DFT results

GaAl₂As₂P (space group P3m1), (112̄0) slab, 5.9-Å-thick slab; HSE06@PBE; IP: 5.80 eV
Ga₂Al₂GeO₈ (space group C2/m), (001) slab, 7.6-Å-thick slab; GGA-PBE; IP: 6.64 eV
altaite (PbTe), (110) slab, 4.6-Å-thick slab; revPBE; IP: 4.67 eV [experimental value: PbTe (Fm-3m): ionisation energy = 5 eV (photoemission threshold)]
HfSSe (space group P3m1), two-dimensional crystal, number of layers: 1; GGA-PBEsol; IP: 5.71 eV
Sn₂GeSeTe₂ (space group P3m1), (112̄0) slab, 6.5-Å-thick slab; GGA-PBE; IP: 4.69 eV
α-PbO2-type TiO₂, (001) slab, 9.8-Å-thick slab; r²SCAN; IP: 7.33 eV [experimental value: TiO2 (P42/mnm): ionisation energy = 7.57 eV (single crystal, (001) face, UPS work function plus XPS valence-band edge)]
W2MoS4Se2, Fe substituting for W (next to 6 S) in a sheet, 16.7% Fe; r²SCAN; IP: 5.10 eV
3R-WS2 (space group R3m), sheet, 4 layers; LDA (remark: doubtful); IP: 5.15 eV [experimental value: WS2 (R3m): ionisation energy = 5.74 eV (film, 1 layer)]
C (space group Ia3̄), (001) slab, H-terminated 4.5 Å slab; r²SCAN; IP: 4.04 eV
gallium aluminum arsenide GaAl₂As₃ (space group P3m1), (112̄0) slab, 8.0-Å-thick slab; r²SCAN; IP: 5.51 eV
tin germanide SnGe (space group P2₁/m), (010) slab, H-terminated 4.4 Å slab; r²SCAN; IP: 5.08 eV
Pb2ZrTiO6 (space group Amm2), (010) surface, 16.0 Å film; r²SCAN; IP: 5.69 eV
Hg₂SSe (space group P3m1), (112̄0) slab, 4.3-Å-thick slab; GGA-PBEsol; IP: 5.50 eV
ZrPtS2Se2 (space group Pm), sheet, 4 layers; PBE0@PBE (remark: doubtful); IP: 5.96 eV
rubidium aluminum oxide RbAlO₂ (space group Pna2₁), (010) slab, 4.0-Å-thick slab; GGA-PBEsol; IP: 4.22 eV
zirconium titanium oxide ZrTiO₄ (space group Pmn2₁), (100) slab, 5.8-Å-thick slab; r²SCAN; IP: 7.88 eV
Mg2PCl (space group P-6m2), (11-20) surface, 9.0 Å film; LDA; IP: 5.23 eV
cadmium tin oxide CdSn₅O₆ (space group Pm), two-dimensional crystal, number of layers: 1; PBE+D3(BJ) (remark: doubtful); IP: 5.19 eV
Sn4S5Se3 (space group Cm), sheet, 2 layers; optB88-vdW (remark: doubtful); IP: 6.38 eV
molybdenum tungsten selenide MoWSe₄, Cr at the W position in a sheet, 12.5% Cr doping; GGA-PBEsol (remark: doubtful); IP: 5.25 eV
CaBiS2F (space group P4/nmm), sheet, 1 layer; PBE+D3(BJ); IP: 4.94 eV
BN (space group P6̄m2), two-dimensional crystal, 2 layers thick; SCAN (remark: doubtful); IP: 6.11 eV
InGaSTe (space group Pmn2₁), (100) slab, 8.2-Å-thick slab; LDA; IP: 5.49 eV
fluorite-type SrF₂, (110) slab, 6.0-Å-thick slab; LDA; IP: 6.58 eV [experimental value: SrF2 (Fm-3m): ionisation energy = 10.96 eV (printed as work function, Fermi energy plus half the gap)]